Calculated properties

Ga4AlAs5 (space group Cm), (010) surface, 8.1 Å film by HSE06@PBE -> ionization energy 5.45 eV
Ge2SSe, neutral Se vacancy in a sheet, 32-atom cell by hybrid DFT (HSE06) -> ionization energy 4.75 eV
NaTaOCl4 (space group C2/m), sheet, 1 layer by DFT (LDA) -> ionization energy 8.08 eV
tetragonal SrInP (space group No. 129), (100) facet, 4.3 Å film by DFT (PBEsol) -> ionization energy 3.54 eV
monoclinic Hf2SnSe6 (space group No. 12), 2D slab, 2 layers by optB86b-vdW -> ionization energy 5.91 eV
PbSnTe2, (11-20)-oriented slab, about 9 Å thick ({110} on the underlying cubic axes) by HISS -> ionization energy 4.88 eV
GdOCl (space group P4/nmm), (100) surface, 9.7 Å film by hybrid DFT (HSE06) -> ionization energy 6.57 eV
NbAsO5 (space group P4/n), (100) surface, 6.6 Å film by hybrid DFT (HSE06) -> ionization energy 9.27 eV
trigonal SnZnSSe (space group No. 156), 2D slab, 2 layers by r2SCAN+rVV10 (remark: doubtful) -> ionization energy 5.09 eV
BeHg2Te3 (space group Cmc21), (100) surface, 6.5 Å film by hybrid DFT (HSE06) -> ionization energy 5.60 eV
In4NP3, (11-20)-oriented slab, about 10 Å thick by DFT (PBEsol) -> ionization energy 5.20 eV
ordered Cd0.5Zn0.5S, (110)-oriented slab, about 10 Å thick ({21-30} on the underlying hexagonal axes), with Se for the outermost S by DFT (r2SCAN) -> ionization energy 5.91 eV
orthorhombic ordered Mg0.2Cd0.4Hg0.4S (space group No. 44), (100) facet, 8.2 Å film by DFT (PBEsol) -> ionization energy 5.82 eV
monoclinic Cu2CdSiSe3Te (space group No. 8), (010) facet, 8.2 Å film by SOGGA -> ionization energy 5.32 eV
tetragonal KBH4 (space group No. 137), (100) facet, 9.3 Å film by DFT (LDA) -> ionization energy 6.63 eV
orthorhombic Zn2CdTe3 (space group No. 36), (100) facet, 13.1 Å film by DFT (PBEsol) -> ionization energy 5.33 eV
tetragonal AgHg2AlS4 (space group No. 121), (100) facet, 5.8 Å film by DFT (r2SCAN) -> ionization energy 6.57 eV
rhombohedral ZnSnSbBi (space group No. 160), (11-20) facet, 4.5 Å film by r2SCAN+SOC -> ionization energy 4.68 eV
NaICl2 (space group P63/mmc), (10-10) surface, 3.8 Å film by vdW-DF3-opt2 -> ionization energy 6.04 eV
monoclinic Sb2Se3 (space group No. 14), 2D slab, 1 layer by rVV10 -> ionization energy 5.21 eV; vs expt.: Sb2Se3 (orthorhombic, Pbnm setting, Pnma): ionisation energy = 5.13 eV ((100) face, XPS valence band edge and secondary electron cut-off)
monoclinic KNaZnO2 (space group No. 15), (001) facet, 6.7 Å film by hybrid DFT (HSE06) -> ionization energy 4.60 eV
monoclinic CdZn2Se3 (space group No. 9), (010) facet, 6.1 Å film by mBEEF -> ionization energy 6.02 eV
trigonal CsRhSe2 (space group No. 164), (11-20) facet, 7.7 Å film by rev-vdW-DF2 -> ionization energy 3.24 eV
orthorhombic Sr2SnO4 (space group No. 64), (110) facet, 13.0 Å film by TASK -> ionization energy 5.27 eV
orthorhombic KNa2P (space group No. 59), (100) facet, 4.9 Å film by hybrid DFT (HSE06) -> ionization energy 2.74 eV
rhombohedral SrCdAsI (space group No. 166), 2D slab, 2 layers by rVV10 -> ionization energy 5.56 eV
trigonal Sn3SeTe2 (space group No. 164), (11-20) facet, 4.4 Å film by hybrid DFT (HSE06) -> ionization energy 5.03 eV
N2S3Cl2 (space group P21), sheet, 2 layers by HSE03 (remark: doubtful) -> ionization energy 6.45 eV
monoclinic Tl2Cu2ZrS4 (space group No. 12), (010) facet, 7.4 Å film by vdW-DF3-opt2 -> ionization energy 5.21 eV
cubic Cs2RbFeF6 (space group No. 225), (110) facet, 13.0 Å film by DFT (LDA) -> ionization energy 5.32 eV
tetragonal In2SbBi (space group No. 122), (110) facet, 9.4 Å film by DFT (r2SCAN) -> ionization energy 4.53 eV
LiH2N (space group C2/c), sheet, 2 layers by optB88-vdW -> ionization energy 4.54 eV